At the LDA level, Sc2O3 (space group R-3c) shows an atomic volume of 11.2 Å^3/atom. Measurements on Sc2O3 (Ia-3) find a volume of 11.80 Å³/atom (diffraction). At the PBEsol level, TaW$_4$Cr$_4$ (space group I4/mmm) (at 12 GPa) shows an atomic volume of 13.5 Å^3/atom. According to PBEsol, Pb$_2$Sn$_2$S$_3$Se (space group R$\bar{3}$m) has an atomic volume of 25.3 Å^3/atom. At the r2SCAN level, CaAgBi (space group P6$_3$mc) (at 6 GPa) shows an atomic volume of 24.1 Å^3/atom. At the PBEsol level, Ba2CoB2O6 (space group R-3m) shows an atomic volume of 12.1 Å^3/atom. At the r2SCAN level, Ag6SeO6 (space group R-3) (+1% biaxial strain in the (11-20) plane) shows an atomic volume of 13.8 Å^3/atom. According to PBEsol, CsMg$_3$ZnPAs$_2$ (space group Pmm2) (-1% biaxial strain in the (010) plane) has an atomic volume of 24.2 Å^3/atom. According to MACE-MPA-0 (machine-learned potential), NbIr (space group P2/m) has an atomic volume of 16.2 Å^3/atom. When NbIr (P4/mmm) is measured, the volume is 15.66 Å³/atom (diffraction). At the MACE-MPA-0 (machine-learned potential) level, HfRhPb (space group Pnma) (-0.75% uniaxial strain along [100]) shows an atomic volume of 20.7 Å^3/atom. According to MACE-MPA-0 (machine-learned potential), TiRuNi$_3$Si$_3$ (space group Amm2) has an atomic volume of 12.1 Å^3/atom. At the PBEsol level, B1 PbS (-0.5% biaxial strain in the (110) plane) shows an atomic volume of 25.5 Å^3/atom. Measurements on unstrained PbS (Fm-3m) find a volume of 25.98 Å³/atom (200 K, diffraction). According to HSE06, Ag$_3$CuSe$_2$ (space group R32) (-1% biaxial strain in the (11-20) plane) has an atomic volume of 21.4 Å^3/atom. According to PBEsol, TaNbN$_2$ (space group Imm2) (+2.4% biaxial strain in the (001) plane) has an atomic volume of 11.0 Å^3/atom. According to HSE06+D3, C$_{22}$F$_{14}$ (space group P2$_1$/c) (-2% biaxial strain in the (010) plane) has an atomic volume of 11.1 Å^3/atom. In experiments on unstrained C22F14 (P21/c), the volume is 11.07 Å³/atom (173 K, diffraction). At the MACE-MPA-0 (machine-learned potential) level, CsMg$_3$CdAs$_3$ (space group Pmm2) shows an atomic volume of 27.9 Å^3/atom. According to MACE-MPA-0 (machine-learned potential), Ca$_4$HgSe$_5$ (space group R$\bar{3}$m) has an atomic volume of 26.4 Å^3/atom. At the PET-OMat-S (machine-learned potential) level, RbPbBr3 (space group R-3c) shows an atomic volume of 40.7 Å^3/atom. At the PBEsol level, Ga2NSb (space group P3m1) (at 5 GPa) shows an atomic volume of 17.1 Å^3/atom. At the HSE06 level, BaNiPdP$_4$ (space group I$\bar{4}$m2) (-1.5% uniaxial strain along [100]) shows an atomic volume of 18.5 Å^3/atom. According to HSE06+D3, Al$_4$Se$_4$BrClI$_2$ (space group P1) has an atomic volume of 32.0 Å^3/atom. According to PBEsol, BeAs$_2$ (space group C2/c) (+0.8% biaxial strain in the (001) plane) has an atomic volume of 19.0 Å^3/atom. At the PBEsol level, CaB$_4$O$_7$ (space group Cmcm) shows an atomic volume of 8.3 Å^3/atom. According to r2SCAN, UCo4Sn (space group F-43m) (+1% uniaxial strain along [111]) has an atomic volume of 13.7 Å^3/atom. At the AM05 level, TiV$_4$Mo (space group F$\bar{4}$3m) shows an atomic volume of 14.0 Å^3/atom.